First-principles data

Calculations on orthorhombic NiPd in No. 59 with EAM (force field) yield a bulk modulus B0 of 158 GPa.

With DFT-PBEsol, we obtain for CdZn3O4 in P3m1 (+0.75% biaxial strain in the (0001) plane) an E_strain of 0.506 meV per atom and a mean in-plane stress (negative in compression) of 1.335 GPa.

With HSE06@PBE, we obtain for tetragonal Li2NbO6Ta in No. 83 (under 5 GPa) a theoretical min. direct gap of 4.178 eV.

Calculations on monoclinic Ge3Se4Sn in No. 6 with HSE06@PBE yield a theoretical E_gap of 1.06 eV.

With CHGNet 0.3.0 (machine-learned potential), we obtain for monoclinic GeO6SiZr in No. 3 (remark: without LO-TO splitting) a top zone-centre optical mode of 1027 1/cm.

With WC, we obtain for orthorhombic O4SiSn in No. 65 a V/N of 10.0 Å³/atom.

Calculations on tetragonal Hf3NbO8 in No. 123 with DFT-PBE yield a stiffness matrix element C44 of 64.64 GPa, a Hill-averaged Poisson ratio of 0.316, a speed of sound (longitudinal, polycrystalline) of 6.361 km/s, a polycrystalline transverse sound velocity of 3.299 km/s and an elastic Debye temperature θD of 496.0 K.

With SevenNet-0 (machine-learned potential), we obtain for rhombohedral Hf3N5V2 in No. 166 ((0001) biaxial strain, ε = +3%) a V/N of 10.9 Å³/atom.

With DFT (r2SCAN), we obtain for C40 CrSi2 a stiffness matrix element C33 of 457.8 GPa, a stiffness matrix element C44 of 170.6 GPa, a Hill-averaged Poisson ratio of 0.183, a speed of sound (longitudinal, polycrystalline) of 9.387 km/s, a polycrystalline transverse sound velocity of 5.848 km/s and an elastic Debye temperature θD of 848.0 K. When CrSi2 (P6422) is measured, the C33 is 385.2 GPa (single crystal), the C44 is 149.1 GPa (single crystal), the Poisson's ratio is 0.18 and the Debye temperature is 793 K (single crystal, from elastic constants, from the single-crystal elastic constants of Nakamura).

Calculations on Sc3Y2N5 in R-3m with SCAN yield an average electron effective mass of 0.21 m₀.

Calculations on orthorhombic CdF7Li2V in No. 74 with DFT (r2SCAN) yield a net spin moment of 0.18 Bohr magnetons per atom.

With GLLB-SC, we obtain for an isolated sheet of OPb (uniaxial strain of -2.4% in the sheet plane, transverse to the shortest primitive vector) a theoretical min. direct gap of 5.119 eV.

Calculations on O3-CoNaO2 in No. 166 with r2SCANh yield a theoretical E_gap of 3.20 eV.

Calculations on trigonal STaTe3W in No. 156 with vdW-DF-C09 yield a V/N of 23.5 Å³/atom.

With optB86b-vdW, we obtain for monoclinic PtTaTe4 in No. 10 an electronic density of states near the Fermi level (within about 0.2 eV) of 0.620 states/eV per atom.

Calculations on rhombohedral CHf2NZr in No. 160 ((0001) biaxial strain, ε = -1.5%) with SCAN yield a theoretical E_gap of 0.00 eV.